Computed values

Q: What does r2SCAN+U+rVV10 give for V2OCl4 in P21/m?
A: The atomic volume is 20.0 Å3/atom.

Task: estimate the r2SCAN+U result for monoclinic NbNiYO5 in Pc.
Answer: atomic volume 11.9 Å3/atom

Q: What does r2SCAN give for monoclinic Ta3O4N in C2/m?
A: The atomic volume is 12.2 Å3/atom.

Task: estimate the r2SCAN result for monoclinic CoSr4N3 in C2/m.
Answer: atomic volume 22.1 Å3/atom

Task: estimate the r2SCAN result for orthorhombic Ga3ScN4 in Pmn2_1.
Answer: atomic volume 11.4 Å3/atom

Task: estimate the r2SCAN+rVV10 result for monoclinic GeAs2S5 in P2_1/c.
Answer: atomic volume 24.5 Å3/atom

Task: estimate the r2SCAN result for Nb2FeCo in Fm-3m.
Answer: atomic volume 14.6 Å3/atom

Q: What does r2SCAN give for orthorhombic MnTi6Ge in Pmma?
A: The atomic volume is 16.4 Å3/atom.

Task: estimate the r2SCAN+rVV10 result for trigonal NiSb2Te5 in P3.
Answer: atomic volume 29.6 Å3/atom

Task: estimate the r2SCAN+rVV10 result for monoclinic Mo2ZrO7 in P2_1/c.
Answer: atomic volume 11.7 Å3/atom

Task: estimate the r2SCAN result for BaCaGa4O8 in Imm2.
Answer: atomic volume 14.0 Å3/atom
Measurements on it find a volume of 14.01 Å³/atom (293 K, diffraction).

Task: estimate the r2SCAN result for Nb15Fe16Sb16 in P-42m.
Answer: atomic volume 17.8 Å3/atom

Q: What does r2SCAN+U give for CdFe4V2O12 in R3m?
A: The atomic volume is 12.2 Å3/atom.

Task: estimate the r2SCAN+rVV10 result for trigonal BeScPS in P3m1.
Answer: atomic volume 16.9 Å3/atom

Task: estimate the r2SCAN result for cubic NiCo3 in Pm-3n.
Answer: atomic volume 10.8 Å3/atom

Task: estimate the r2SCAN result for orthorhombic AlScSiO5 in Pnma.
Answer: atomic volume 12.0 Å3/atom

Q: What does r2SCAN give for orthorhombic NbGaO3 in Pca2_1?
A: The atomic volume is 13.1 Å3/atom.

Task: estimate the r2SCAN result for monoclinic Sn3Ba3N4 in C2/m.
Answer: atomic volume 23.8 Å3/atom

Q: What does r2SCAN+rVV10 give for orthorhombic TiGe3N5 in Pnma?
A: The atomic volume is 14.5 Å3/atom.

Q: What does r2SCAN+U give for orthorhombic MoFeO4 in Pnc2?
A: The atomic volume is 10.7 Å3/atom.

Q: What does r2SCAN+rVV10 give for trigonal MnTiSc3P5 in P-3m1?
A: The atomic volume is 17.3 Å3/atom.

Task: estimate the r2SCAN result for monoclinic NbFeAgLiO5 in C2.
Answer: atomic volume 12.1 Å3/atom

Task: estimate the r2SCAN result for monoclinic RuLu2O5 in Cm.
Answer: atomic volume 12.1 Å3/atom

Q: What does r2SCAN+rVV10 give for triclinic IrSe2 in P-1 (non-spin-polarized)?
A: The atomic volume is 21.0 Å3/atom.
Experimentally, IrSe2 (Pnma) has a volume of 19.35 Å³/atom (diffraction).